formula  symmetry  system  experiment  theory  remark  result
MnFe2O4  Ima2  -  MnFe2O4 (Fd-3m): volume 10.96 Å³/atom (diffraction)  r2SCAN+U  -  volume 11 Å³/atom
LaIrAs2  Pnma  -  -  r²SCAN  -  energy of formation -1.0 eV/atom
RbAlF4  P4/mbm  -  -  r2SCAN, under hydrostatic pressure  -  bulk modulus under hydrostatic pressure 52 GPa
AgO  P4/mmm  -  AgO (P21/c): formation enthalpy -0.065 eV/atom (298 K)  GGA-PBE  -  energy of formation 0.2 eV/atom
NaCl  Cmcm  -  NaCl (phase not stated): band gap 9.0 eV (84 K)  HSE  -  theoretical band gap 6.0 eV
PrCo4B  P6/mmm  -  saturation moment per atom 0.85 μB (CeCo4B type, 4.2 K)  GGA-PBE  4f moments left out  net moment 0.6 μB/atom
MnCr5O16  P21/c  metal: Li, role: cathode  -  r2SCAN+U  -  mean voltage with Li down to 1.5 V 3.18 V; capacity for Li down to 1.5 V 657 mAh/g; change of volume with Li down to 1.5 V 2 %
Fe11Si5  Pm-3m  -  -  r²SCAN  -  energy of formation -0.2 eV/atom